Calculated properties

| formula | symmetry | case | method | remark | result | experiment |
|---|---|---|---|---|---|---|
| pyrochlore V2Y2O7 | - | pressure: 3 GPa | HSE06 hybrid DFT | - | maximum local spin moment 1.001 μB | - |
| orthorhombic Ti12CO3N2 | Cmm2, no. 35 | pressure: 2.5 GPa | HSE06 hybrid DFT | - | volume 12 Å³ per atom | - |
| orthorhombic GaInNa2Se4 | Amm2, no. 38 | - | WC | doubtful: it includes the strain energy of another functional's geometry | formation enthalpy -0.8 eV per atom | - |
| rhombohedral trimagnesium dinitride | R-3c, no. 167 | - | r2SCAN meta-GGA | - | lattice parameter a 5.378 angstrom; unit-cell parameter c 14.25 angstrom; calculated density 2.817 g/cc; average distance from each atom to its closest neighbor 2.086 angstrom | Mg3N2 (body-centred cubic, Ia-3): density = 2.71 g/cm³ |
| rhombohedral WSc6O12 | R-3, no. 148 | pressure: 4.5 GPa | r2SCAN meta-GGA | - | lattice parameter a 9.193 angstrom; unit-cell parameter c 8.690 angstrom; calculated density 5.056 g/cc; average distance from each atom to its closest neighbor 1.988 angstrom; d_min(O–first shell) 1.919 angstrom; longest O bond length in the first coordination shell 2.199 angstrom | WSc6O12 (R-3) at ambient pressure: a = 9.321, c = 8.82 Å (diffraction) |
| triclinic Al5Au4 | P-1, no. 2 | - | HSE06 hybrid DFT | - | electronic density of states near the Fermi level (within about 0.2 eV) 0.226 states/eV per atom | - |
| rhombohedral lithium thioantimonate(III) | R-3, no. 148 | (0001)-plane biaxial strain: -2% | MACE-MPA-0 (machine-learned potential) | - | volume 20 Å³ per atom | - |
| tetragonal Ga3K2 | I4/mmm, no. 139 | - | HISS+SOC | - | computed band gap 0.8 eV | - |
| rhombohedral Pt7Nb6 | R-3m, no. 166 | - | vdW-DF2 | doubtful: it includes the strain energy of another functional's geometry | formation enthalpy -0.3 eV per atom | - |
| tetragonal InAgSr6 | I4/mmm, no. 139 | -1.5% [110] uniaxial strain | DFT (PBEsol) | - | volume 41 Å³ per atom | - |
| beta-SnSe | Cmcm | - | HSEsol | doubtful: the k-points may have missed a band edge, or a crossing of bands | computed E_g (direct) 0.982 eV | SnSe (orthorhombic, Pnma): smallest direct gap = 1.2 eV (300 K) |
| trigonal IrRu7W2 | P3m1, no. 156 | - | r2SCAN meta-GGA | - | electronic density of states near the Fermi level (within about 0.2 eV) 0.816 states/eV per atom | - |
| tetragonal Ti4O5 | I4/m, no. 87 | (100)-plane biaxial strain: +2% | PBEsol+U | - | electronic density of states near the Fermi level (within about 0.2 eV) 0.413 states/eV per atom | - |
| trigonal AgScP2Se6 | P-31c, no. 163 | - | MACE-MPA-0+D3(BJ) (machine-learned potential) | - | volume 23 Å³ per atom | - |
| monoclinic C4O2S4 | P21/c, no. 14 | pressure: 0.5 GPa | DFT-LDA | - | effective mass of electrons 1.83 m_0 | - |
| Bi2GeO5 | Cmc21 | - | DFT (PBEsol) | - | volume 14 Å³ per atom | volume = 14.46 Å³/atom (diffraction) |
| rhombohedral TaAg3SeTe3 | R3m, no. 160 | - | DFT (PBEsol) | - | C33 166.6 GPa; C44 14.80 GPa; isotropic Poisson ratio (VRH) 0.334; aggregate compressional wave velocity V_P 3.272 km s⁻¹; S-wave velocity of the polycrystalline material 1.635 km s⁻¹; θ_D^el 185.6 K | - |
| tetragonal Mo4W5Ta | P4/mmm, no. 123 | (001)-plane biaxial strain: -1.5% | PBEsol+DMFT | - | long-time d-shell moment in the paramagnet (maximum over sites) 0.099 μB; maximum equal-time d-shell moment 1.714 μB; m*/m_band 1.029 | - |
| monoclinic Ni4TaZrTe6 | Pm, no. 6 | - | r2SCAN+rVV10 | - | calculated density 7.520 g/cc; average distance from each atom to its closest neighbor 2.559 angstrom; lattice parameter a 7.486 angstrom; b lattice parameter 3.814 angstrom; unit-cell parameter c 10.29 angstrom; β angle of the conventional unit cell 106.9 ° | - |
| cubic CuPd2Ge | Fm-3m, no. 225 | - | BEEF-vdW | - | compression modulus 131 GPa | - |
| Bi2Se2Te | R3m | +3% biaxial strain in the (0001) plane | GFN1-xTB (tight binding) | - | total energy per atom referenced to zero strain 9.155 meV atom⁻¹; half-trace of the in-plane stress tensor (compression negative) 1.804 GPa | - |
| monoclinic SnRh4Y2Mg2Si3 | C2/m, no. 12 | P-1 atomic arrangement with 46% mixed pairs | MACE-MPA-0 (machine-learned potential) | - | S-wave velocity of the polycrystalline material 2.870 km s⁻¹; θ_D^el 364.7 K | - |
| monoclinic Y2Li2SiS6 | Cc, no. 9 | - | SevenNet-0 (machine-learned potential) | - | compression modulus 32 GPa | - |
| Sc2IrCo | P4/mmm | - | DFT (PBEsol) | doubtful | magnetocrystalline anisotropy energy E_MCA (positive favors an easy axis) -0.042 meV atom⁻¹; uniaxial magnetocrystalline anisotropy constant K_u (positive for easy axis) -0.434 MJ/m³ | - |